Simulation summary

At the GFN1-xTB (tight binding) level, Al2PAs (Ima2) shows an atomic volume of 21.4 Å³ per atom.
Experimentally, Ga3 P2 Sb1 (alloy, F-43m) has a band gap of 1.65 eV (film). According to DFT-HSE06, Ga3 P2 Sb1 (#156) (remark: doubtful: the step to a band edge, which was taken from another method's bands, may not hold here) has a calculated direct band gap of 0.407 eV.
At the DFT-HSE06 level, Fe1 Mn1 O7 V2 (#5) shows a calculated bandgap energy of 1.00 eV.
According to TPSS, TiPt2PdSi4 (Pm) has a density of states N(E) averaged over approximately E_F ± 0.2 eV of 0.563 states/eV per atom.
At the PET-OMAD-S (machine-learned potential) level, LiCuSb (P63mc) shows an atomic volume of 17.4 Å³ per atom.
Experiment gives MoO3 (α, orthorhombic, Pnma) a highest zone-centre phonon of 995 cm⁻¹ (powder, Raman-active modes only, Raman scattering). According to PET-OMAD-S (machine-learned potential), MoO3 (molybdenum trioxide) (#221) (remark: without LO-TO splitting) has a highest optical phonon frequency at Γ of 547 1/cm.
At the PET-OMAD-S (machine-learned potential) level, orthorhombic NiGe (Pnma) (+1.5% biaxial strain in the (001) plane, other dimensions held) shows a strain energy per atom of 6.234 meV per atom and an average in-plane normal stress (+ tensile, − compressive) of 4.887 GPa.
At the DFT-PBE level, AgAuSe (Cmme) shows a m_h* (harmonic average over directions) of 0.654 m_e.
According to DFT-PBEsol, HfTiW4 (F-43m) (remark: doubtful: it includes the strain energy of another functional's geometry) has an E_f of -0.04 eV atom⁻¹.
According to CHGNet 0.3.0 (machine-learned potential), Cu1 Hf2 La1 O6 (#123) has an atomic volume of 13.7 Å³ per atom.
According to PBE0@PBE, InGaAl2N4 (P3m1) (+3% uniaxial strain along [0001], other dimensions held) has a calculated bandgap energy of 2.65 eV.
Experimentally, unstrained Na2MoO4 (Fd-3m) has an optical gap of 4.57 eV (absorption edge from [F(R)hv]^2 plot, UV-Vis diffuse reflectance). At the HSE06@PBE level, Na2MoO4 (Fd-3m) (+0.5% uniaxial strain along [001]) shows a calculated direct band gap of 6.354 eV.
At the RPBE level, VCr2 (P-3m1) (remark: doubtful: it includes the strain energy of another functional's geometry) shows an E_f of 0.36 eV atom⁻¹.
According to PET-OMAD-S (machine-learned potential), ordered Ga0.5In0.5P0.5Sb0.5 (#25) (-2% biaxial strain in the (001) plane) has a strain energy per atom of 4.911 meV per atom and an average in-plane normal stress (+ tensile, − compressive) of -1.513 GPa.
According to DFT (LDA), Ni2In-type Mn2Sn (remark: doubtful: it includes the strain energy of another functional's geometry) has an E_f of 0.37 eV atom⁻¹.
Measurements on unstrained MgF2 (P42/mnm) find a static permittivity of 5.5. According to DFT-PBEsol, sellaite (magnesium fluoride) (-1.5% uniaxial strain along [100]) has a static k value of 5.3.